TiNbSi4 (space group No. 22)
functional: MACE-MPA-0 (machine-learned potential)
volume per atom: 14 A^3/atom

Sn2GeSi7 (space group Cm), +2% biaxial strain in the (010) plane
functional: DFT (PBE)
remark: doubtful: the gap is so narrow that the bands may be inverted
conduction-band effective mass: 0.27 m_0

Ti2PtNiGe2 (space group No. 115)
functional: DFT (r2SCAN)
a: 4.073 angstrom
unit-cell parameter c: 5.864 angstrom
density: 8.448 g cm⁻³
average nearest-neighbor distance ⟨d_NN⟩: 2.476 angstrom

rock-salt NaF (space group No. 225)
functional: PET-OMat-S (machine-learned potential)
volume per atom: 13 A^3/atom
measured: volume = 12.44 Å³/atom (303 K, diffraction)

ordered ReS1.5Se0.5 (space group No. 156)
functional: rev-vdW-DF2
density: 8.390 g cm⁻³
average nearest-neighbor distance ⟨d_NN⟩: 2.424 angstrom
a: 3.181 angstrom
unit-cell parameter c: 12.37 angstrom
mean bond length between the Re site and its 6 nearest neighbours: 2.444 angstrom

GaAl2B2As5 (space group No. 44), -3% strain along the [100] axis, no transverse cell relaxation
functional: mBJ
calculated min. direct gap: 0.875 eV

Mo2Ir (space group No. 225)
functional: DFT (PBEsol)
density of states N(E) averaged over approximately E_F ± 0.2 eV: 0.971 states/eV per atom
mean carrier speed at the Fermi energy: 3.819 10⁵ m/s

ordered In0.75Ga0.25P (space group No. 38), C2 atomic arrangement
functional: AM05
remark: doubtful: it includes the strain energy of another functional's geometry
E − E(Amm2 ordering): 0.151 meV per atom